SbI3Cl8 (P-1): theory against experiment

Volume: calculated: r2SCAN+D4 32.13 Å³/atom; PET-OMat-S+D3(BJ) (machine-learned potential) 31.65 Å³/atom; LDA 28.54 Å³/atom; r2SCAN+rVV10 31.06 Å³/atom; PBE+D3 33.23 Å³/atom; rev-vdW-DF2 31.56 Å³/atom; SevenNet-0+D3(BJ) (machine-learned potential) 32.09 Å³/atom; PBE+D3(BJ) 31.72 Å³/atom; r2SCAN+D3(BJ) 31.35 Å³/atom; MACE-MPA-0+D3(BJ) (machine-learned potential) 32.95 Å³/atom; r2SCAN+D3(BJ)-ATM 32.01 Å³/atom | experiment: 31.29 Å³/atom (diffraction)